Calculated properties

W5Cu in P4/mmm, constrained to the Nb5Cu lattice
functional: GGA-PBEsol
resistivity at 300 K: 41 μΩ cm

HfRuRhIn in F-43m
functional: PBEsol+DMFT
largest lasting moment of a d shell in the paramagnet: 0.000 μB
largest instantaneous moment of a d shell: 1.436 μB
mass enhancement of the quasiparticles: 1.109

AgCuIn in I4mm, -1.5% biaxial strain in the (100) plane
functional: WC
volume: 17 Å³ per atom

HfPtNiZn in F-43m, (111) in-plane biaxial strain of +2%
functional: HSE06
lowest optical phonon at the zone centre (negative if imaginary): 81.81 cm⁻¹

Hf4Si2AsPTe4 in I-42m
functional: HSE06+D3(BJ)
bulk modulus: 72 GPa

ZrSn3S7Se in R3m
functional: LDA
remark: doubtful: it includes the strain energy of another functional's geometry
energy of formation: -0.8 eV per atom

PtTe5 in P2/m
functional: PET-OMat-S (machine-learned potential)
shear modulus (Hill average): 20.45 GPa
Young's modulus (Hill average): 49.67 GPa
Poisson's ratio (Hill average): 0.214
longitudinal speed of sound in a polycrystal: 2.713 km/s
transverse speed of sound in a polycrystal: 1.636 km/s
elastic Debye temperature: 173.0 K

RhPt3 in Pmmm
functional: PET-OMAD-S (machine-learned potential)
shear modulus (Hill average): 85.32 GPa
Young's modulus (Hill average): 231.7 GPa
Poisson's ratio (Hill average): 0.358
longitudinal speed of sound in a polycrystal: 4.440 km/s
transverse speed of sound in a polycrystal: 2.089 km/s
elastic Debye temperature: 286.3 K
experiment: RhPt3 (alloy, Fm-3m): Young's modulus 201.3 GPa (compiled from Darling)